* Bh CoPt (P-6m2): MACE-MPA-0 (machine-learned potential) shear modulus (Hill average) 93.84 GPa, Young's modulus (Hill average) 248.0 GPa, elastic constant C11 390.4 GPa, elastic constant C12 191.2 GPa, elastic constant C13 142.4 GPa, elastic constant C33 357.2 GPa; vs experiment: CoPt (phase not stated): Young's modulus 196.13 GPa (tempered after quenching, partly ordered)
* CoNi<sub>2</sub>Ru (#156): MACE-MPA-0 (machine-learned potential) shear modulus (Hill average) 102.6 GPa, Young's modulus (Hill average) 264.4 GPa, elastic constant C11 376.8 GPa, elastic constant C12 166.0 GPa, elastic constant C13 110.0 GPa, elastic constant C33 356.3 GPa
* In4SbAs3 (P-43m): r2SCAN+D3(BJ)-ATM shear modulus (Hill average) 25.83 GPa, Young's modulus (Hill average) 66.95 GPa, elastic constant C11 77.57 GPa, elastic constant C12 43.37 GPa, elastic constant C44 34.05 GPa, Poisson's ratio (Hill average) 0.296
* cubic ZrO2 (Fm-3m): DFT (PBEsol) shear modulus (Hill average) 113.1 GPa, Young's modulus (Hill average) 295.6 GPa, elastic constant C11 556.1 GPa, elastic constant C12 105.0 GPa, elastic constant C44 68.45 GPa; vs experiment: Young's modulus 200 GPa (cubic, ceramic, 293 K), C11 410 GPa (cubic, single crystal, Y2O3-stabilised, 4-20 wt% Y2O3), C12 110 GPa (cubic, single crystal, Y2O3-stabilised, 4-20 wt% Y2O3), C44 60 GPa (cubic, single crystal); ZrO2 (monoclinic, P21/c): shear modulus 97 GPa (polycrystal, extrapolated to zero porosity)
* PrY (R-3m): PET-OMat-S (machine-learned potential) (remark: not the ground state) shear modulus (Hill average) 17.96 GPa, Young's modulus (Hill average) 45.81 GPa, elastic constant C11 63.05 GPa, elastic constant C12 23.00 GPa, elastic constant C13 17.80 GPa, elastic constant C33 62.48 GPa
* Y5Si3Ge (P63/mcm): PET-MAD-S 1.6 (machine-learned potential) shear modulus (Hill average) 42.09 GPa, Young's modulus (Hill average) 103.3 GPa, elastic constant C11 136.4 GPa, elastic constant C12 49.67 GPa, elastic constant C13 30.29 GPa, elastic constant C33 91.08 GPa
* beta-silicon nitride, P63 starting geometry: DFT (PBEsol) shear modulus (Hill average) 118.4 GPa, Young's modulus (Hill average) 305.5 GPa, elastic constant C11 409.6 GPa, elastic constant C12 191.5 GPa, elastic constant C13 113.2 GPa; vs experiment: shear modulus 120 GPa (ceramic, 298 K, hot-pressed with MgO sintering aid), Young's modulus 300 GPa (β, ceramic), C11 438 GPa (β, gas-pressure sintered polycrystal, single-crystal constants derived from X-ray elastic constants via Kröner model, X-ray diffraction), C12 195 GPa (single crystal, Brillouin scattering), C13 120 GPa (β)
* Ca<sub>2</sub>TiSnO<sub>6</sub> (#123): rigid-ion Morse (force field) shear modulus (Hill average) 98.54 GPa, Young's modulus (Hill average) 247.2 GPa, elastic constant C11 302.4 GPa, elastic constant C12 104.3 GPa, elastic constant C13 99.02 GPa, elastic constant C33 300.7 GPa
* CdZn<sub>3</sub>S<sub>3</sub>Te (#156): DFT (PBEsol) shear modulus (Hill average) 25.23 GPa, Young's modulus (Hill average) 66.85 GPa, elastic constant C11 97.25 GPa, elastic constant C12 47.44 GPa, elastic constant C13 40.39 GPa
* HfNiSi (#216): PET-OMat-S (machine-learned potential) shear modulus (Hill average) 94.28 GPa, Young's modulus (Hill average) 236.3 GPa, elastic constant C11 293.8 GPa, elastic constant C12 92.59 GPa, elastic constant C44 90.29 GPa, Poisson's ratio (Hill average) 0.253
* cubic perovskite PbSnO3 (Pm-3m): DFT (PBE) shear modulus (Hill average) 79.70 GPa, Young's modulus (Hill average) 202.2 GPa, elastic constant C11 260.1 GPa, elastic constant C12 88.37 GPa, elastic constant C44 75.84 GPa, Poisson's ratio (Hill average) 0.269
* gallium arsenide (#194), under 1.5 GPa: GFN1-xTB (tight binding) shear modulus (Hill average) 14.43 GPa, Young's modulus (Hill average) 38.14 GPa, elastic constant C11 143.5 GPa, elastic constant C12 90.57 GPa, elastic constant C13 12.23 GPa, elastic constant C33 12.61 GPa; vs experiment: GaAs (phase not stated) at ambient pressure: shear modulus 46.6 GPa (isotropic average); GaAs (zincblende, F-43m) at ambient pressure: Young's modulus 120.4 GPa (isotropic polycrystal average)